| Compound | Symmetry | System | measured | Functional | Remark | Theoretical electronic band gap [eV] |
|---|---|---|---|---|---|---|
| α-PbO2-type SnO2 | Pbcn | - | SnO2 (Pbcn): band gap = 3.74 eV (film, optical transmission) | WC | - | 1.21 |
| TiNbO4 | I-4m2 | - | - | PBEsol | - | 0.00 |
| SrTiO3 | Imma | ε = -1.5% along [100], all other strain components zero | unstrained SrTiO3 (Pm-3m): band gap = 3.2 eV (powder, photoelectrochemical photocurrent spectrum) | PBE | - | 2.01 |
| LuTaO4 | Cmmm | - | - | GW (G0W0@PBE) | doubtful: the result may have an error that comes from the set-up or the analysis | 2.65 |
| Zr2S3Se | P3m1 | - | - | GLLB-SC | - | 1.35 |
| Co2PdNiGe4 | Pm | uniaxial [010] strain of -1% | - | PBE | - | 0.00 |
| KBiTe2 | R-3m | under biaxial strain of -0.8% in the (0001) plane | - | r2SCAN | - | 1.48 |
| α-ZrNI | Pmmn | - | - | rVV10 | - | 1.29 |